monoclinic AsIr2S2Sb in P21, #4, (001) facet, t_film = 5.9 Å
functional: DFT (PBEsol)
computed band-gap energy: 0.42 eV

orthorhombic Cd3SSe2 in Cmc21, #36
functional: PBE0@PBE
computed band-gap energy: 2.13 eV

tetragonal ordered Ge0.5Si0.5O2 in P-421m, #113, (001) facet, t_film = 11.1 Å
functional: PBE0@PBE
computed band-gap energy: 3.77 eV

TeZn, (110) facet, t_film = 10.7 Å
functional: HSE06@PBE
computed band-gap energy: 2.55 eV
measured: bulk TeZn (F-43m): band gap = 2.39 eV (2 K)

rhombohedral BInNP in R3m, #160, (11-20) facet, t_film = 8.5 Å
functional: hybrid DFT (HSE06)
computed band-gap energy: 0.90 eV

orthorhombic O5Ta2 in Pmmn, #59, (010) facet, t_film = 19.5 Å
functional: DFT (PBE)
computed band-gap energy: 1.00 eV
measured: O5Ta2 (phase not stated): band gap = 4.0 eV (n-type)

Hf3Zr2N5 in Immm, (010) surface, 6.8 Å film
functional: DFT (r2SCAN)
computed band-gap energy: 0.00 eV

alpha-cristobalite GeO2
functional: DFT (PBEsol)
computed band-gap energy: 3.39 eV
measured: GeO2 (rutile, P42/mnm): band gap = 4.68 eV

rock-salt AgCl in Fm-3m, #225
functional: HSE06@PBE
computed band-gap energy: 2.35 eV
measured: band gap = 3.25 eV (NaCl structure, indirect, at low temperature)

PdAuIn4Sb4 in C222, (010) surface, 11.8 Å film
functional: DFT (PBEsol)
computed band-gap energy: 0.00 eV

hexagonal Cl3CsMg in P63/mmc, #194, (10-10) facet, t_film = 12.5 Å
functional: PBE0@PBE
computed band-gap energy: 7.16 eV
measured: bulk Cl3CsMg (P63/mmc): band gap = 8.5 eV

monoclinic ordered K0.5Li1.5TlI1.5Br1.5 in Cm, #8
functional: DFT (PBE)
computed band-gap energy: 2.62 eV

Au3In in I4/mmm, (100) surface, 8.3 Å film
functional: PBE+D3(BJ)
computed band-gap energy: 0.00 eV

monoclinic Ge4MnTa in C2/m, #12, (100) facet, t_film = 8.2 Å
functional: DFT (PBEsol)
computed band-gap energy: 0.00 eV

B3 OZn
functional: hybrid DFT (HSE06)
computed band-gap energy: 2.28 eV
measured: band gap = 3.27 eV (zinc blende)

ZrSnS4 in P2/m, sheet, 2 layers
functional: DFT-LDA
remark: doubtful: the gap is so narrow that the bands may be crossed or inverted
computed band-gap energy: 0.05 eV

trigonal ordered GaSe0.5S0.5 in P-3m1, #164, ultrathin sheet, 1L
functional: PBE+D3(BJ)
computed band-gap energy: 2.26 eV

monoclinic Al4Co3 in C2/m, #12, (001) facet, t_film = 9.0 Å
functional: DFT (PBE)
computed band-gap energy: 0.00 eV

rhombohedral ordered In0.5Ga1.5C3N6 in R3, #146
functional: HSE06@PBE
computed band-gap energy: 3.06 eV

cubic Li3Sb, (110) facet, t_film = 13.9 Å
functional: HSEsol
computed band-gap energy: 1.63 eV
measured: bulk Li3Sb (β, Fm-3m): band gap = 1.25 eV

trigonal Cd2HgS2Se in P3m1, #156
functional: HSE06@PBE
computed band-gap energy: 0.96 eV

trigonal ordered Al0.5Ga0.5N in P3m1, #156, (11-20) facet, t_film = 4.8 Å
functional: HSE06@PBE
computed band-gap energy: 2.72 eV

2H-CGe
functional: DFT-LDA
computed band-gap energy: 2.31 eV

W2MoN3 in P1
functional: hybrid DFT (HSE06)
computed band-gap energy: 0.00 eV

cubic diamond (C), (110) facet, slab thickness 5.1 Å, H-passivated
functional: rSCAN
computed band-gap energy: 2.75 eV
measured: bulk C (diamond, Fd-3m): band gap = 5.3 eV (298 K)

orthorhombic AlIn2N3 in Imm2, #44
functional: HSE06@PBE
computed band-gap energy: 1.58 eV

orthorhombic GeO6Si2 in C222, #21
functional: B3LYP
computed band-gap energy: 6.60 eV

tetragonal ordered Si0.5Ge0.5 in I-4m2, #119, (100) facet, slab thickness 3.9 Å, H-passivated
functional: PBE0@PBE
computed band-gap energy: 3.46 eV
measured: Si0.5Ge0.5 (alloy, amorphous): optical gap = 1.43 eV (film, hydrogenated a-Si,Ge:H, about 50 at.% Ge, magnetron sputtered, Tauc plot)

akimotoite (MgO3Si), (0001) facet, t_film = 4.6 Å
functional: DFT (PBE)
computed band-gap energy: 3.19 eV
measured: bulk MgO3Si (enstatite, Pbca): band gap = 8.8 eV (300 K, normal-incidence specular reflectance)

monoclinic ordered LaTa0.5Nb0.5O4 in P2, #3
functional: hybrid DFT (HSE06)
computed band-gap energy: 5.01 eV

wurtzite MgSe in P63mc
functional: rVV10
computed band-gap energy: 2.48 eV
measured: MgSe (zincblende, F-43m): band gap = 4.0 eV

Al4Ga2SSe5, ultrathin sheet
functional: PBE0@PBE
computed band-gap energy: 3.55 eV